With HSE06 hybrid DFT, we obtain for B19 TiPd ((100) in-plane biaxial strain of +2.4%) a mean atomic volume of 15.7 A^3/atom. Experimentally, unstrained TiPd (Pm-3m) has a volume of 16.08 Å³/atom (diffraction).
Calculations on LiAgGa2Te4 (lithium silver gallium telluride) in I-4, no. 82 with DFT (PBEsol) yield a mean atomic volume of 29.5 A^3/atom.